DFT results

## Sc2PBrCl2 (P4/mmm, tetragonal)
PBE results
volume per atom: 23.9 Å^3/atom

## intermetallic Mo2Fe (Fmmm, orthorhombic)
PBE results
volume per atom: 14.4 Å^3/atom

## Si3GeN4O2 (P1, triclinic)
PBE results
volume per atom: 12.6 Å^3/atom

## Sb3GaSe2S2Te2 (Cm, monoclinic)
r²SCAN+D3(BJ) results
volume per atom: 27.3 Å^3/atom

## NbWS4 (niobium tungsten sulfide) (Cm, monoclinic)
PBE+D3(BJ) results
volume per atom: 17.7 Å^3/atom

## ZnCdNi4O8 (F-43m)
PBEsol results
volume per atom: 10.2 Å^3/atom

## intermetallic Ni2Cu5 (C2/m, monoclinic)
r2SCAN results
volume per atom: 11.1 Å^3/atom

## intermetallic LiHg3 (P63/mmc, hexagonal)
PBEsol results
volume per atom: 20.2 Å^3/atom

## CoPtGeSi (P21, monoclinic)
MACE-MPA-0 (machine-learned potential) results
volume per atom: 14.0 Å^3/atom

## InAl2P3 (indium aluminum phosphide) (I-4m2, tetragonal)
PET-OMat-S+D3(BJ) (machine-learned potential) results
volume per atom: 21.8 Å^3/atom

## 3R-MoS2
PET-OMat-S+D3(BJ) (machine-learned potential) results
volume per atom: 17.5 Å^3/atom
measured: volume 17.68 Å³/atom (diffraction)

## rhombohedral WS2
MACE-MPA-0+D3(BJ) (machine-learned potential) results
volume per atom: 17.7 Å^3/atom
measured: volume 17.74 Å³/atom (diffraction)

## NaLiNb2O6 (sodium lithium niobium oxide) (R3, rhombohedral)
SevenNet-0 (machine-learned potential) results
volume per atom: 12.6 Å^3/atom

## ordered GaSe0.5S0.5 (P3m1, trigonal)
PET-OMAD-S+D3(BJ) (machine-learned potential) results
volume per atom: 21.5 Å^3/atom

## InAg2Sb (Pmm2)
LDA results
volume per atom: 20.4 Å^3/atom

## lonsdaleite (C)
PBE+D3(BJ) results
volume per atom: 5.6 Å^3/atom
measured: volume 5.66 Å³/atom (diffraction)